Simulation summary

orthorhombic FeCoPtNi in Pmm2, #25, under uniaxial strain of -1.6% in the [010] direction by EAM (force field) → volume 11.7 A^3/atom
orthorhombic WVO<sub>4</sub> in Cmmm, #65 by MACE-MPA-0 (machine-learned potential) (remark: doubtful: it relaxed to a cell whose proportions differ from the given one's by over 8%) → lowest zone-centre optic mode frequency (negative when imaginary) 134.5 cm⁻¹
tetragonal W<sub>7</sub>Mo in P-4m2, #115, under uniaxial strain of -0.8% in the [001] direction by GFN1-xTB (tight binding) → volume 17.7 A^3/atom
trigonal SrNbSbS<sub>6</sub> in P312, #149, under uniaxial strain of -1.5% in the [0001] direction by DFT-PBEsol → volume 24.6 A^3/atom
monoclinic CsRbCl<sub>8</sub> in Pc, #7 by DFT-PBE (remark: doubtful) → lattice constant c 10.33 angstrom
rhombohedral Sn<sub>5</sub>C<sub>4</sub>Ge in R3m, #160 by DFT-PBEsol → DOS within ~0.2 eV of E<sub>F</sub> 0.314 states/eV per atom
SrCaNi4As4 in C2/m, +2% uniaxial strain along [100] by DFT-PBEsol → volume 16.8 A^3/atom
cubic Co<sub>3</sub>O<sub>4</sub> in Fd-3m, #227 by DFT-PBEsol (remark: doubtful) → formation energy from the elements -1.00 eV/atom [experimental value: formation enthalpy -892 kJ/mol, or -1.32 eV/atom (cubic)]
tetragonal BaCaW<sub>2</sub>O<sub>8</sub> in I-4, #82, under 5 GPa by DFT-PBEsol → volume 13.8 A^3/atom
rhombohedral K<sub>4</sub>InTaCl<sub>12</sub> in R-3m, #166, -3% biaxial strain parallel to (0001) by HSE06@PBE → calculated minimum direct band gap 2.940 eV
trigonal AsAlNSb in P3m1, #156 by DFT-PBE → lowest zone-centre optic mode frequency (negative when imaginary) -130.3 cm⁻¹
rhombohedral Mn<sub>3</sub>PtN in R-3m, #166, +1% biaxial strain parallel to (10-10) by DFT (LDA) → net magnetic moment μ 0.00 Bohr magnetons per atom
trigonal Ag<sub>2</sub>CuIn in P3m1, #156, +2.25% [11-20]/[0001] shear strain by DFT-PBEsol → DOS within ~0.2 eV of E<sub>F</sub> 0.286 states/eV per atom, Fermi-surface average of v<sub>F</sub> 10.18 10⁵ m/s, E<sub>strain</sub> 0.852 meV atom⁻¹, τ 0.769 GPa
monoclinic GeSi<sub>2</sub>N<sub>4</sub> in Cc, #9 by PBE0@PBE → calculated electronic band gap 5.46 eV
cubic WO<sub>3</sub>, under uniaxial strain of +1% in the [001] direction by HSE06@PBE → calculated minimum direct band gap 3.165 eV [experimental value: unstrained WO3 (P21/c): smallest direct gap 3.5 eV (direct optical gap, photoelectrochemical)]
InAlO3 in Cm by DFT-r2SCAN → formation energy from the elements -2.44 eV/atom
tetragonal Sc<sub>2</sub>YN<sub>3</sub> in I4/mmm, #139, using the Sc<sub>2</sub>InN<sub>3</sub> cell parameters by DFT-PBEsol → lowest zone-centre optic mode frequency (negative when imaginary) -94.70 cm⁻¹
monoclinic Co<sub>2</sub>GeSi in P2<sub>1</sub>, #4, +0.5% biaxial strain parallel to (001) by DFT-PBEsol → E<sub>strain</sub> 0.562 meV atom⁻¹, avg. in-plane stress (+ = tension) 1.769 GPa
rhombohedral SrSnS<sub>3</sub> in R3m, #160, under 4.5 GPa by rev-vdW-DF2 → calculated minimum direct band gap 0.786 eV
orthorhombic Sr<sub>2</sub>OCl<sub>2</sub> in Cmmm, #65 by DFT-r2SCAN → formation energy from the elements -2.75 eV/atom
AgAlTe2 in I-42d, +1.6% biaxial strain in the (001) plane by PET-OMat-S (machine-learned potential) → volume 31.7 A^3/atom [experimental value: unstrained AgAlTe2 (I-42d): volume 29.31 Å³/atom (diffraction)]
rhombohedral ScNbC<sub>2</sub> in R-3m, #166, +1% biaxial strain parallel to (0001) by DFT-PBEsol → perpendicular strain ε<sub>⊥</sub> along the (0001) normal -0.621 %
orthorhombic Ge<sub>3</sub>SiO<sub>8</sub> in Immm, #71, under uniaxial strain of -2.4% in the [100] direction by rigid-ion Morse (force field) → volume 9.1 A^3/atom
trigonal CdHg<sub>2</sub>Te<sub>3</sub> in P3m1, #156 by DFT-PBEsol → unit-cell edge length a 4.606 angstrom, lattice constant c 11.26 angstrom, density 7.194 g/cm³, mean nearest-neighbour distance 2.817 angstrom